compound, space group, system, lab value, method, remark, computed Eg [eV]
2H-SnS₂, -, -1.2% isotropic strain within the (0001) plane, "unstrained SnS2 (P-3m1): band gap = 2.28 eV (single crystal, 300 K, indirect, XPS and IPES)", GW (G0W0@PBE), -, 2.20
W2MoCrN4, P-3m1, -0.75% uniaxial strain along [11-20], -, GGA-PBEsol, doubtful, 0.00
HfPbO₂S, Pmm2, 8 GPa, -, HSE06@PBE, -, 1.83
WMoO₆, Amm2, -0.8% isotropic strain within the (001) plane, -, HSE06@PBE, -, 3.07
rhombohedral GeTe, -, -, "optical gap = 0.8 eV (crystalline, approximate absorption edge, probably Burstein-shifted above the true gap)", GW (G0W0@PBEsol), -, 0.43
MoWP₂Br₂, P6̄m2, at the lattice parameters of WMoP₂Cl₂, -, LDA, -, 0.00
NbSSe, -, "sheet, +1.5% uniaxial strain in its plane, at right angles to a shortest lattice vector", -, RPBE+SOC, -, 0.00
LiCrPBr, P3m1, +3% biaxial strain in the (0001) plane, -, GGA-PBE, -, 0.38
Mo₂S₃Se, P3m1, uniaxial [0001] strain of -3%, "Mo2S3Se (alloy, P63/mmc): optical gap = 1.79 eV (1 layer, photoluminescence)", GFN1-xTB (tight binding), doubtful: it relaxed to a cell whose proportions differ from the given one's by over 8%, 0.68
AlGaN₂, Cm, -, -, LDA, -, 3.09
CdZnTe2, P-4m2, +1.6% uniaxial strain along [001], -, GGA-PBE, -, 0.68
Sn₂ZnMgO₆, R3, -, -, PW91, -, 2.05
FeCoNi2B4, Pm, -3.6% uniaxial strain along [100], -, GGA-PBE, -, 0.00
Ti₈N₅, P4̄m2, -, -, AM05, -, 0.00
Ti2CS2, I4/mmm, on the lattice of Hf2CS2, -, HSE, -, 0.00
tetragonal BaO₂, I4/mmm, "biaxially strained by +2% in the (110) plane, cell otherwise fixed", -, HSE06@PBE, -, 3.98